Computed values

According to a Pourbaix diagram (r2SCAN+rVV10, with tabulated energies of ions and oxides), In₂BiTe (space group R3̄m) (pH: 7) has a driving force to decompose in water at pH 7 and 1.23 V of 3.80 eV per atom, a share of its atoms other than O and H that dissolve or leave as gas at pH 7 and 1.23 V of 0.00 % and a volume of the solids with oxygen that it turns into at pH 7 and 1.23 V, over its own of 1.4.
According to a Pourbaix diagram (r2SCAN+rVV10, with tabulated energies of ions and oxides), In₃Se₄ (space group R3̄m) (pH: 7) has a driving force to decompose in water at pH 7 and 1.23 V of 3.20 eV per atom, a share of its atoms other than O and H that dissolve or leave as gas at pH 7 and 1.23 V of 57 % and a volume of the solids with oxygen that it turns into at pH 7 and 1.23 V, over its own of 1.1.
At the a Pourbaix diagram (r2SCAN+rVV10, with tabulated energies of ions and oxides) level, In₂BiAs (space group P4̄m2) (pH: 7) shows a driving force to decompose in water at pH 7 and 1.23 V of 4.05 eV per atom, a share of its atoms other than O and H that dissolve or leave as gas at pH 7 and 1.23 V of 0.00 % and a volume of the solids with oxygen that it turns into at pH 7 and 1.23 V, over its own of 1.5.
According to a Pourbaix diagram (r2SCAN, with tabulated energies of ions and oxides), Mn5Co6Al (space group Cmmm) (pH: 7) has a driving force to decompose in water at pH 7 and 1.23 V of 3.89 eV per atom, a share of its atoms other than O and H that dissolve or leave as gas at pH 7 and 1.23 V of 0.00 % and a volume of the solids with oxygen that it turns into at pH 7 and 1.23 V, over its own of 2.5.
According to a Pourbaix diagram (r2SCAN, with tabulated energies of ions and oxides), Li₂AuSn (space group F4̄3m) (pH: 7) has a driving force to decompose in water at pH 7 and 1.23 V of 2.89 eV per atom, a share of its atoms other than O and H that dissolve or leave as gas at pH 7 and 1.23 V of 50 % and a volume of the solids with oxygen that it turns into at pH 7 and 1.23 V, over its own of 0.5.
At the a Pourbaix diagram (r2SCAN, with tabulated energies of ions and oxides) level, Ni₆Zn₂C (space group Fm3̄m) (pH: 7) shows a driving force to decompose in water at pH 7 and 1.23 V of 2.74 eV per atom, a share of its atoms other than O and H that dissolve or leave as gas at pH 7 and 1.23 V of 100 % and a volume of the solids with oxygen that it turns into at pH 7 and 1.23 V, over its own of 0.0.
According to a Pourbaix diagram (r2SCAN, with tabulated energies of ions and oxides), Nd2BiO2 (space group I4/mmm) (pH: 7) has a driving force to decompose in water at pH 7 and 1.23 V of 1.64 eV per atom, a share of its atoms other than O and H that dissolve or leave as gas at pH 7 and 1.23 V of 67 % and a volume of the solids with oxygen that it turns into at pH 7 and 1.23 V, over its own of 0.4.
At the a Pourbaix diagram (r2SCAN, with tabulated energies of ions and oxides) level, Zr₂NiP (space group P2₁/m) (pH: 7) shows a driving force to decompose in water at pH 7 and 1.23 V of 7.14 eV per atom, a share of its atoms other than O and H that dissolve or leave as gas at pH 7 and 1.23 V of 8 % and a volume of the solids with oxygen that it turns into at pH 7 and 1.23 V, over its own of 2.5.
At the a Pourbaix diagram (r2SCAN, with tabulated energies of ions and oxides) level, MoSi2-type FeAl2 (space group I4/mmm) (pH: 7) shows a driving force to decompose in water at pH 7 and 1.23 V of 6.52 eV per atom, a share of its atoms other than O and H that dissolve or leave as gas at pH 7 and 1.23 V of 0.00 % and a volume of the solids with oxygen that it turns into at pH 7 and 1.23 V, over its own of 3.1.
At the a Pourbaix diagram (r2SCAN, with tabulated energies of ions and oxides) level, Sc₄GaS₃ (space group I4/mmm) (pH: 7) shows a driving force to decompose in water at pH 7 and 1.23 V of 6.02 eV per atom, a share of its atoms other than O and H that dissolve or leave as gas at pH 7 and 1.23 V of 38 % and a volume of the solids with oxygen that it turns into at pH 7 and 1.23 V, over its own of 1.0.